compound & symmetry & case & theory & remark & result & lab value \\
\hline
Ti2WO6 & C2 & - & DFT (PBEsol) & - & cell parameter a 10.01 Å; cell parameter along the b axis 5.726 Å; unit-cell edge length c 6.520 Å; mass density 3.336 g cm⁻³; mean distance to the closest neighbouring atom 1.821 Å; ∠(a, c) of the conventional cell 90.12 ° & - \\
orthorhombic GaLaO3 & - & (001) biaxial strain, ε = +0.75% & DFT (r2SCAN) & - & cell parameter a 5.542 Å; cell parameter along the b axis 7.841 Å; unit-cell edge length c 5.490 Å; mass density 7.145 g cm⁻³; mean distance to the closest neighbouring atom 2.069 Å; shortest Ga–neighbor distance in the first coordination shell 1.978 Å & GaLaO3 (Pnma): a = 5.486, b = 7.764, c = 5.514 Å (diffraction, on the paper's own axes); unstrained GaLaO3 (perovskite, Pnma): density = 7.208 g/cm³ (from unit-cell volume) \\
AuPt2Y2Ca & I4mm & - & DFT (r2SCAN) & - & cell parameter a 4.962 Å; unit-cell edge length c 21.33 Å; mass density 10.18 g cm⁻³; mean distance to the closest neighbouring atom 2.978 Å & - \\
AuSb & P21/m & - & DFT (PBEsol) & - & cell parameter a 4.190 Å; cell parameter along the b axis 3.877 Å; unit-cell edge length c 5.613 Å; mass density 12.11 g cm⁻³; mean distance to the closest neighbouring atom 2.811 Å; ∠(a, c) of the conventional cell 106.6 ° & - \\
B2 FeCo & Pm-3m & - & DFT (r2SCAN) & - & cell parameter a 2.839 Å; mass density 8.334 g cm⁻³; mean distance to the closest neighbouring atom 2.458 Å & a = 2.855 Å (CsCl type (B2)), density = 8.2 g/cm³ (wairauite) \\
BaYCuSe3 & Cmcm & -1% biaxial strain in the (001) plane & DFT (r2SCAN) & - & cell parameter a 4.127 Å; cell parameter along the b axis 13.88 Å; unit-cell edge length c 10.70 Å; mass density 5.704 g cm⁻³; mean distance to the closest neighbouring atom 2.654 Å; shortest Se–neighbor distance in the first coordination shell 2.454 Å & - \\
ordered InP0.5Sb0.5 & I-42d & - & hybrid DFT (HSE06) & - & cell parameter a 6.229 Å; unit-cell edge length c 12.36 Å; mass density 5.295 g cm⁻³; mean distance to the closest neighbouring atom 2.636 Å; average bond length from In to its 4 closest atoms 2.696 Å & - \\
AgCu3Cs4 & Pmm2 & (001) biaxial strain, ε = +2% & DFT (r2SCAN) & - & cell parameter a 4.826 Å; cell parameter along the b axis 5.536 Å; unit-cell edge length c 12.11 Å; mass density 4.261 g cm⁻³; mean distance to the closest neighbouring atom 2.994 Å; shortest Cs–neighbor distance in the first coordination shell 3.417 Å & - \\
HgGeS & P3m1 & (0001) biaxial strain, ε = -2.4% & r2SCAN+rVV10 & - & cell parameter a 3.356 Å; unit-cell edge length c 7.481 Å; mass density 6.949 g cm⁻³; mean distance to the closest neighbouring atom 2.704 Å; shortest Ge–neighbor distance in the first coordination shell 2.378 Å; maximum first-shell bond length around germanium 2.378 Å & - \\
MgAg2Sn & P4/mmm & - & DFT (r2SCAN) & - & cell parameter a 4.284 Å; unit-cell edge length c 4.222 Å; mass density 7.689 g cm⁻³; mean distance to the closest neighbouring atom 3.007 Å & - \\
ordered Li3Sb0.5As0.5 & P4/nmm & (2,2) superlattice & DFT (r2SCAN) & doubtful & cell parameter a 4.462 Å & - \\
MoBr6 & P-31m & at 3 GPa & r2SCAN+D3(BJ) & - & cell parameter a 6.094 Å; unit-cell edge length c 5.594 Å; mass density 5.311 g cm⁻³; mean distance to the closest neighbouring atom 2.447 Å; shortest Br–neighbor distance in the first coordination shell 2.447 Å; maximum first-shell bond length around bromine 2.447 Å & - \\
wurtzite CdS & P63mc & -1.5% uniaxial strain along [1-100] & hybrid DFT (HSE06) & - & cell parameter a 4.130 Å; unit-cell edge length c 6.797 Å; mass density 4.726 g cm⁻³; mean distance to the closest neighbouring atom 2.541 Å; shortest S–neighbor distance in the first coordination shell 2.541 Å; maximum first-shell bond length around sulfur 2.551 Å & unstrained CdS (P63mc): density = 4.82 g/cm³ (300 K); unstrained CdS (wurtzite, P63mc): a = 4.137 Å (300 K) \\
KGeH3 & P21/m & - & DFT (r2SCAN) & - & cell parameter a 4.787 Å; cell parameter along the b axis 5.371 Å; unit-cell edge length c 6.955 Å; mass density 2.269 g cm⁻³; mean distance to the closest neighbouring atom 1.848 Å; ∠(a, c) of the conventional cell 110.1 ° & - \\
GaZn2AuBa & I4mm & - & DFT (r2SCAN) & - & cell parameter a 4.581 Å; unit-cell edge length c 10.58 Å; mass density 7.998 g cm⁻³; mean distance to the closest neighbouring atom 2.781 Å & - \\
ZnRb2GeTe4 & I-42m & - & hybrid DFT (HSE06) & - & cell parameter a 8.900 Å; unit-cell edge length c 7.108 Å; mass density 4.833 g cm⁻³; mean distance to the closest neighbouring atom 2.856 Å & - \\
La2RuAgC & P4/mmm & - & DFT (r2SCAN) & - & cell parameter a 5.355 Å; unit-cell edge length c 3.902 Å; mass density 7.401 g cm⁻³; mean distance to the closest neighbouring atom 2.514 Å & - \\
SnLa2MgO6 & R-3 & - & DFT (r2SCAN) & - & cell parameter a 5.708 Å; unit-cell edge length c 13.71 Å; mass density 6.656 g cm⁻³; mean distance to the closest neighbouring atom 2.120 Å & - \\
Cu2GeSSe2 & Cmc21 & - & DFT (r2SCAN) & - & cell parameter a 11.58 Å; cell parameter along the b axis 6.660 Å; unit-cell edge length c 6.349 Å; mass density 5.287 g cm⁻³; mean distance to the closest neighbouring atom 2.300 Å & - \\
Li3LaBi2 & P-3m1 & - & hybrid DFT (HSE06) & - & cell parameter a 4.712 Å; unit-cell edge length c 7.565 Å; mass density 6.595 g cm⁻³; mean distance to the closest neighbouring atom 2.928 Å & a = 4.701, c = 7.543 Å (200 K, diffraction) \\
SnZnCdSe4 & I-4 & (001) biaxial strain, ε = +1% & DFT (r2SCAN) & - & cell parameter a 5.900 Å; unit-cell edge length c 11.15 Å; mass density 5.240 g cm⁻³; mean distance to the closest neighbouring atom 2.511 Å; shortest Zn–neighbor distance in the first coordination shell 2.470 Å; maximum first-shell bond length around zinc 2.470 Å & - \\
SnPtScLi & F-43m & - & DFT (r2SCAN) & - & cell parameter a 6.486 Å; mass density 8.901 g cm⁻³; mean distance to the closest neighbouring atom 2.809 Å; shortest Sc–neighbor distance in the first coordination shell 2.809 Å; maximum first-shell bond length around scandium 2.809 Å & - \\
ordered Sr0.75Ca0.25O & Pm-3m & - & hybrid DFT (HSE06) & - & cell parameter a 5.077 Å; mass density 4.656 g cm⁻³; mean distance to the closest neighbouring atom 2.538 Å & - \\
Mg2BiN & R-3m & - & DFT (r2SCAN) & - & cell parameter a 3.308 Å; unit-cell edge length c 22.27 Å; mass density 6.412 g cm⁻³; mean distance to the closest neighbouring atom 2.445 Å & - \\
InGaAs2O8 & C2 & - & DFT (r2SCAN) & doubtful: two programs disagree under PBEsol & cell parameter a 6.955 Å; cell parameter along the b axis 7.036 Å & - \\
NiAs-type NbS & P63/mmc & - & DFT (r2SCAN) & - & cell parameter a 3.298 Å; unit-cell edge length c 6.628 Å; mass density 6.647 g cm⁻³; mean distance to the closest neighbouring atom 2.524 Å; shortest S–neighbor distance in the first coordination shell 2.524 Å; maximum first-shell bond length around sulfur 2.524 Å & a = 3.32, c = 6.46 Å (NiAs type, with excess S, X-ray powder diffraction) \\
Ta2O5 & Cmmm & at p = 3 GPa & hybrid DFT (HSE06) & - & cell parameter a 3.818 Å; cell parameter along the b axis 12.96 Å; unit-cell edge length c 3.837 Å; mass density 7.727 g cm⁻³; mean distance to the closest neighbouring atom 1.923 Å; shortest Ta–neighbor distance in the first coordination shell 1.889 Å & Ta2O5 (phase not stated) at ambient pressure: density = 7.8 g/cm³ \\
TlNa2PSe4 & I-42m & at p = 2 GPa & DFT (r2SCAN) & - & cell parameter a 7.299 Å; unit-cell edge length c 7.892 Å; mass density 4.718 g cm⁻³; mean distance to the closest neighbouring atom 2.492 Å; shortest Tl–neighbor distance in the first coordination shell 3.330 Å; maximum first-shell bond length around thallium 4.148 Å & - \\
AgCs3F4 & Immm & - & DFT (r2SCAN) & - & cell parameter a 4.047 Å; cell parameter along the b axis 6.904 Å; unit-cell edge length c 13.88 Å; mass density 4.986 g cm⁻³; mean distance to the closest neighbouring atom 2.581 Å; average bond length from Cs to its 6 closest atoms 3.016 Å & - \\
ZnPt2Au & I-4m2 & (001) biaxial strain, ε = -2% & DFT (r2SCAN) & - & cell parameter a 3.937 Å; unit-cell edge length c 7.892 Å; mass density 17.72 g cm⁻³; mean distance to the closest neighbouring atom 2.784 Å; shortest Zn–neighbor distance in the first coordination shell 2.784 Å; maximum first-shell bond length around zinc 2.787 Å & - \\
Cu3SrBaO5 & Amm2 & (001) biaxial strain, ε = -2% & DFT (r2SCAN) & - & cell parameter a 3.593 Å; cell parameter along the b axis 3.880 Å; unit-cell edge length c 19.77 Å; mass density 5.972 g cm⁻³; mean distance to the closest neighbouring atom 2.051 Å; shortest O–neighbor distance in the first coordination shell 1.869 Å & - \\
Mg2PdO4 & Cmmm & - & hybrid DFT (HSE06) & - & cell parameter a 5.956 Å; cell parameter along the b axis 8.470 Å; unit-cell edge length c 2.992 Å; mass density 4.819 g cm⁻³; mean distance to the closest neighbouring atom 2.024 Å & - \\